Within r2SCAN, InB3NP3 in Pm (at 9 GPa) is found to have a longest distance from N to its first shell of neighbours of 1.500 Å and a change in volume of -7.895 %. V2MoFe in Fm-3m was studied in OFR2, where its volume equals 12.7 Å³/atom. Hf2RhCu3Al2 in P3m1 was studied in r2SCAN+rVV10, where its volume equals 15.2 Å³/atom. Ga5BP4Sb2 in P3m1 was studied in HSE06, where its calculated band gap equals 0.00 eV. Within LDA, Ni3Ti-type TiPt3 (+1.5% biaxial strain in the (10-10) plane) is found to have a density of states within about 0.4 eV of the Fermi level of 0.615 states/eV per atom. In the lab, FePt (P4/mmm) at ambient pressure shows a volume of 13.70 Å³/atom (diffraction). fct iron platinum (at 2 GPa) was studied in MEAM (force field), where its volume equals 13.2 Å³/atom. double perovskite Sr2CoNbO6 in Fm-3m was studied in HSE12, where its calculated band gap equals 4.30 eV. HgCd2Te3 in Cm (on the lattice of HgZn2Te3) was studied in SG4, where its calculated smallest direct gap equals 0.578 eV. pyrite platinum pernitride (+0.8% biaxial strain in the (001) plane) was studied in HISS (remark: doubtful), where its hole mass (harmonic mean over directions) equals 0.291 m_e. Within PBEsol, CdSnGePAs in P1 is found to have a bulk modulus of 59 GPa. Within GLLB-SC, beta-lead(II) oxide in Pbcm (-0.8% uniaxial strain along [001]) is found to have a mean electron effective mass of 0.43 m_e. Within r2SCAN, Cr3Si-type V3Ge (+3% uniaxial strain along [110], other dimensions held) is found to have a density of states within about 0.2 eV of the Fermi level of 1.354 states/eV per atom, an energy relative to the unstrained cell of 9.757 meV/atom and a uniaxial stress, positive in tension of 7.864 GPa. NaLiTa2S4 in P-3m1 was studied in r2SCAN+D3(BJ), where its volume equals 16.3 Å³/atom. Ca2MgPt4Ge3 in P-4m2 was studied in HSE06, where its density of states within about 0.2 eV of the Fermi level equals 0.459 states/eV per atom. Within HSE06+BSE, Na2AlF5 in Immm is found to have a binding energy of the lowest direct exciton of 2.090 eV, an energy of the lowest bright exciton of 7.057 eV and a refractive index at 589 nm with excitons of 1.364. AlIn2Sb3 in Imm2 (+2% uniaxial strain along [100]) was studied in r2SCAN, where its density of states within about 0.4 eV of the Fermi level equals 0.324 states/eV per atom, its energy relative to the unstrained cell equals 4.225 meV/atom and its uniaxial stress, positive in tension equals 2.494 GPa. TiRuIr2 in P4/mmm was studied in MACE-MPA-0 (machine-learned potential), where its shear modulus (Hill average) equals 146.8 GPa, its Young's modulus (Hill average) equals 375.8 GPa, its elastic constant C11 equals 432.1 GPa, its elastic constant C12 equals 215.6 GPa, its elastic constant C13 equals 206.9 GPa and its elastic constant C33 equals 440.3 GPa. Pb4SSeTe2 in Imma (+4.5% shear strain between [010] and [001]) was studied in HSE06, where its calculated band gap equals 0.75 eV. WMoIr2Co4 in Amm2 was studied in HSE06, where its net magnetic moment equals 0.80 μB/atom. Within PBEsol, MgZn2WN4 in I-42m is found to have a mean electron effective mass of 0.60 m_e. Sc5Ge3 in P63/mcm (-3% biaxial strain in the (0001) plane) was studied in PBEsol, where its energy relative to the unstrained cell equals 28.91 meV/atom and its mean in-plane stress, positive in tension equals -8.335 GPa. Within r2SCAN, Tl2PbBr4 in C2/m (-3.6% uniaxial strain along [100]) is found to have a hole mass (harmonic mean over directions) of 0.445 m_e. ordered MgS0.25Te0.75 in P3m1 was studied in PBEsol, where its calculated smallest direct gap equals 1.803 eV. V2NiAl2B2 in Cmmm (-2% biaxial strain in the (001) plane) was studied in PBEsol+DMFT, where its largest lasting moment of a d shell in the paramagnet equals 0.268 μB, its largest instantaneous moment of a d shell equals 1.819 μB and its mass enhancement of the quasiparticles equals 1.255.